According to Stillinger-Weber (force field), HgZn3S3Te (No. 8) has a volume per atom of 23.1 Å^3/atom.
At the rVV10 level, MoWTe4 (No. 187) shows a volume per atom of 26.8 Å^3/atom.
Experiment gives EuSi2 (P6/mmm) a volume of 21.24 Å³/atom (diffraction). According to MACE-MPA-0 (machine-learned potential), EuSi2 (No. 213) has a volume per atom of 22.0 Å^3/atom.
At the PBE+D3(BJ) level, CuInF2Cl2 (No. 99) shows a volume per atom of 16.9 Å^3/atom.
According to PET-OMAD-S (machine-learned potential), PbAl2ZrO6 (P4/mmm) has a volume per atom of 10.1 Å^3/atom.
At the r2SCAN+D3(BJ) level, WReSe2Te2 (No. 156) shows a volume per atom of 23.0 Å^3/atom.
At the DFT-PBEsol level, orthorhombic MgSiN2 (No. 33) ((100) in-plane biaxial strain of -2%) shows a volume per atom of 10.4 Å^3/atom.
According to DFT-PBEsol, ScAlN2 (No. 156) (5 GPa) has a volume per atom of 11.8 Å^3/atom.
In experiments on SbNbO4 (Pna21), the volume is 13.47 Å³/atom (diffraction). At the PET-OMat-S (machine-learned potential) level, SbNbO4 (No. 65) shows a volume per atom of 13.9 Å^3/atom.
At the PET-OMat-S (machine-learned potential) level, Ba2LaFe3O9 (No. 164) shows a volume per atom of 12.7 Å^3/atom.
According to PET-MAD-S 1.6 (machine-learned potential), SrSnN2 (P4/nmm) (at 20 GPa) has a volume per atom of 14.5 Å^3/atom.
In experiments on Ni3Pb2S2 (R-3m), the volume is 17.51 Å³/atom (diffraction). At the DFT-PBEsol level, Ni3Pb2S2 (R-3m) shows a volume per atom of 17.2 Å^3/atom.
At the DFT-PBE level, SnGe (No. 8) ((001) in-plane biaxial strain of +0.5%) shows a volume per atom of 24.1 Å^3/atom.
At the PET-OMat-S (machine-learned potential) level, SrCaTiMnO6 (No. 47) ((001) in-plane biaxial strain of +0.75%) shows a volume per atom of 11.7 Å^3/atom.
According to DFT (LDA), Hf3Ti5Si8 (No. 25) (20 GPa) has a volume per atom of 13.3 Å^3/atom.
In the lab, MgO (Fm-3m) shows a volume of 9.35 Å³/atom (300 K, diffraction). According to DFT-r2SCAN, MgO has a volume per atom of 9.2 Å^3/atom.
According to PET-OMat-S+D3(BJ) (machine-learned potential), B2NP (C2/m) has a volume per atom of 11.7 Å^3/atom.
In the lab, Cs2AgSbCl6 (Fm-3m) shows a volume of 30.32 Å³/atom (213 K, diffraction). According to DFT-PBE, elpasolite Cs2AgSbCl6 has a volume per atom of 31.8 Å^3/atom.
According to PET-OMat-S (machine-learned potential), SnSi3O8 (No. 12) (uniaxially strained by -2% along [010]) has a volume per atom of 9.0 Å^3/atom.
Experiment gives CdS (F-43m) a volume of 24.81 Å³/atom (diffraction). According to DFT-PBEsol, cubic CdS (No. 216) has a volume per atom of 24.7 Å^3/atom.
According to MACE-MPA-0 (machine-learned potential), Sr2HfZrO6 (No. 123) has a volume per atom of 14.5 Å^3/atom.
At the PET-MAD-S 1.6+D3(BJ) (machine-learned potential) level, MgZnO2 (P-4m2) shows a volume per atom of 11.7 Å^3/atom.
According to EAM (force field), MgAg2 (No. 63) has a volume per atom of 18.7 Å^3/atom.
In experiments on unstrained CO2 (Pa-3), the volume is 14.82 Å³/atom (150 K, diffraction). According to MACE-MPA-0 (machine-learned potential), CO2 (No. 46) ((010) in-plane biaxial strain of -2%) has a volume per atom of 9.4 Å^3/atom.